DFT results

Crystal & Space group & System & observed & Functional & Volume [Å³/atom] \\
\hline
brannerite-type ZnV$_{2}$O$_{6}$ & - & at p = 6 GPa & ZnV2O6 (C2) at ambient pressure: volume = 11.07 Å³/atom (diffraction) & GGA-PBEsol & 10.3 \\
ZnGaAlO$_{4}$ & Imma & - & - & PET-OMat-S+D3(BJ) (machine-learned potential) & 10.1 \\
delta-TiN & - & - & volume = 9.51 Å³/atom (diffraction) & r²SCAN & 9.5 \\
Ag$_{2}$Li$_{4}$BiSb & P4/nmm & [100] axis strained uniaxially by -0.5% & - & PET-OMat-S (machine-learned potential) & 18.9 \\
KBiO2 & C2/c & - & volume = 18.92 Å³/atom (diffraction) & GGA-PBE & 20.3 \\
TaNi$_{3}$ & Fm-3m & - & TaNi3 (Pmmn): volume = 12.34 Å³/atom (diffraction) & EAM (force field) & 12.1 \\
rock-salt MgS & - & - & volume = 17.61 Å³/atom (diffraction) & AM05 & 17.5 \\
SiSn & Cm & -0.75% uniaxial strain along [010] & - & LDA & 26.1 \\
Ta$_{2}$NbPC$_{2}$ & Pm & - & - & GGA-PBEsol & 13.6 \\
trigonal Li$_{2}$ZrF$_{6}$ & - & - & volume = 11.12 Å³/atom (diffraction) & GGA-PBEsol & 11.0 \\
VOTe & Pmn2$_{1}$ & - & - & GGA-PBEsol & 16.8 \\
Mg$_{4}$SnSiO$_{8}$ & P3m1 & - & - & revPBE & 12.2 \\
BaSnO$_{2}$S & P4/mmm & at p = 10 GPa & - & PET-MAD-S 1.6 (machine-learned potential) & 16.5 \\
ordered GeS$_{0.6}$Te$_{0.4}$ & R-3m & - & - & GGA-PBEsol & 21.6 \\
In$_{4}$AuSb$_{5}$ & R3m & - & - & vdW-DF & 37.8 \\
CsRbIn2BrCl5 & Imm2 & - & - & GGA-PBEsol & 32.8 \\
VPt$_{2}$Si$_{3}$ & Pmc2$_{1}$ & - & - & GGA-PBE & 14.5 \\
ordered Sc$_{0.75}$In$_{0.25}$N & C2/m & C2/m ordered phase, 46% dissimilar pairs & - & GGA-PBE & 11.9 \\
La2AlAs3 & P-6m2 & at 1.5 GPa & - & GGA-PBE & 26.1 \\
CoAgZn$_{2}$ & P4/mmm & - & - & PET-MAD-S 1.6 (machine-learned potential) & 13.4 \\
ZrTiPd$_{2}$Si$_{4}$ & Pm & under biaxial strain of -2% in the (100) plane & - & PET-OMAD-S (machine-learned potential) & 15.1 \\
Cu$_{3}$PAs & Cmme & - & - & PET-MAD-S 1.6 (machine-learned potential) & 16.2 \\
SrCuFeO3 & P2/m & - & - & GGA-PBEsol & 13.7 \\
Cd4ZnHgTe6 & Pm & - & - & Stillinger-Weber (force field) & 32.9 \\
LiAgCl$_{2}$ & I4$_{1}$/amd & - & - & LDA & 17.7 \\
Nb$_{2}$O$_{5}$ & Pmmn & under biaxial strain of -1% in the (010) plane & unstrained Nb2O5 (C2/c): volume = 11.91 Å³/atom (diffraction) & GGA-PBEsol & 13.7 \\
CaB$_{6}$ & Pm-3m & - & volume = 10.17 Å³/atom (diffraction) & GGA-PBE & 10.2 \\
GeSn2N4 & Pm & at 2 GPa & - & GGA-PBEsol & 14.5 \\
PbPt$_{2}$S$_{2}$Te & P-4m2 & under biaxial strain of +1.6% in the (100) plane & - & PET-OMAD-S (machine-learned potential) & 24.4 \\
TiMo & Cmmm & -0.8% uniaxial strain along [010] & - & GGA-PBE & 15.9 \\
Heusler Ru$_{2}$FeSi & - & - & - & BLYP & 13.5 \\
MoVS$_{2}$Te$_{2}$ & P3m1 & [1-100] axis strained uniaxially by +0.75% & - & PBE+D3(BJ) & 20.5 \\